r²SCAN+rVV10 gives Sr2Cu3O4Cl2 (space group I4/mmm, tetragonal) a ΔH_f of -1.81 eV per atom. DFT (r2SCAN) predicts that Na3Pd4Tl2 (space group Immm, orthorhombic) has a ΔH_f of -0.21 eV per atom. DFT (r2SCAN) predicts that Ti2NbMo (space group Fm-3m, cubic) has a ΔH_f of 0.07 eV per atom. DFT (r2SCAN) predicts that Li3B2Cl9 (space group P21) has a ΔH_f of -1.50 eV per atom. r²SCAN+rVV10 predicts that KZnBi2 (space group I4/mmm, tetragonal) has a ΔH_f of -0.22 eV per atom. r²SCAN+U predicts that AgCrF5 (space group P2/m, monoclinic) has a ΔH_f of -2.28 eV per atom. DFT-PBE gives LaAuZn (space group P63/mmc) a ΔH_f of -0.68 eV per atom. DFT (r2SCAN) predicts that AcB6 (space group Pm-3m, cubic) has a ΔH_f of -0.61 eV per atom. When CaO (lime, Fm-3m) is measured, the formation enthalpy is -635.09 kJ/mol (298 K, calorimetry). DFT (r2SCAN) gives CaO (space group F-43m, cubic) a ΔH_f of -2.98 eV per atom. In experiments on LiPF6 (R-3), the formation enthalpy is -2296 kJ/mol, or -2.975 eV/atom (298.15 K). DFT (r2SCAN) predicts that LiPF6 (space group R3) has a ΔH_f of -2.95 eV per atom. DFT-PBE gives Y3Sb (space group P63/mmc) a ΔH_f of -0.46 eV per atom. Measurements on ZnF2 (P42/mnm) find a formation enthalpy of -764.4 kJ/mol (298 K, fluorine bomb calorimetry). r²SCAN+U+rVV10 gives ZnF2 (space group P-3m1, trigonal) a ΔH_f of -2.50 eV per atom. DFT (r2SCAN) predicts that NpNiB4 (space group P4/mmm) has a ΔH_f of -0.56 eV per atom. r²SCAN+rVV10 gives Ba4SbI5 (space group Cmmm, orthorhombic) a ΔH_f of -1.86 eV per atom. In experiments on CuFeO2 (R-3m), the formation enthalpy is -122.5 kcal/mol (298 K). r²SCANh gives delafossite CuFeO2 a ΔH_f of -1.33 eV per atom. DFT-PBE predicts that ScFeCo2B2 (space group Cmmm, orthorhombic) has a ΔH_f of -0.50 eV per atom. r²SCAN+rVV10 gives Hf2IBr3 (space group Pmn21, orthorhombic) a ΔH_f of -1.17 eV per atom. r²SCAN+rVV10 gives K2FeAuBr6 (space group P-1, triclinic) a ΔH_f of -1.05 eV per atom. rev-vdW-DF2 predicts that Zr2NBr2 (space group P-3m1, trigonal) has a ΔH_f of -1.59 eV per atom. DFT (r2SCAN) predicts that Ra2TiO4 (space group C2/m, monoclinic) has a ΔH_f of -3.17 eV per atom. DFT-PBE gives C38-type MnAlGe a ΔH_f of -0.19 eV per atom. DFT (r2SCAN) gives Mn2Be (space group I4/mcm) (no spin) a ΔH_f of 0.21 eV per atom. DFT (r2SCAN) gives La3GdO4Cl4 (space group Pmm2) a ΔH_f of -3.47 eV per atom. DFT (r2SCAN) predicts that YCoAl4 (space group Pmma, orthorhombic) has a ΔH_f of -0.51 eV per atom. r²SCAN0 gives cubic MgZrF6 a ΔH_f of -4.09 eV per atom. In experiments on IrGe (Pnma), the formation enthalpy is -66.2 kJ/mol (by direct synthesis calorimetry). DFT (r2SCAN) predicts that IrGe (space group C2/m, monoclinic) has a ΔH_f of -0.21 eV per atom. PBE+U predicts that MgMn2ReO6 (space group R3, rhombohedral) has a ΔH_f of -2.18 eV per atom. DFT (r2SCAN) gives Cr2Mn3Ni9P7 (space group P-6) a ΔH_f of -0.50 eV per atom. DFT (r2SCAN) gives Li9Mg3Ir4 (space group Pm-3m) a ΔH_f of -0.04 eV per atom. DFT (r2SCAN) predicts that FeBO3 (space group P-31c, trigonal) has a ΔH_f of -2.09 eV per atom. DFT (r2SCAN) predicts that Mn2Be12C7 (space group R-3, rhombohedral) has a ΔH_f of -0.07 eV per atom. DFT (r2SCAN) gives Ba2Mn2Sb2O (space group P63/mmc, hexagonal) a ΔH_f of -1.39 eV per atom.